crystal; symmetry; system; functional; remark; result; lab value
CdZn5O6; P3m1; -1.5% biaxial strain in the (0001) plane, other dimensions held; DFT (PBE); -; "average nearest-neighbour interatomic distance 1.995 Å; shortest Zn–neighbor distance in the first coordination shell 1.959 Å; first-shell Zn bond distance (max.) 2.001 Å"; -
trigonal ZrSiC2; P3m1; -; DFT (PBE); -; heat of formation -0.07 eV/atom; -
monoclinic HfO2; P21/c; -; DFT (PBEsol); -; shortest Hf nearest-neighbor distance 2.039 Å; -
zinc-blende GaP; -; +2% axial strain in the [110] direction; PBE+D3; without LO-TO splitting; highest-frequency Γ mode without LO–TO splitting 350 cm-1; unstrained GaP (zinc blende, F-43m): highest zone-centre phonon 367 cm⁻¹ (Raman spectroscopy)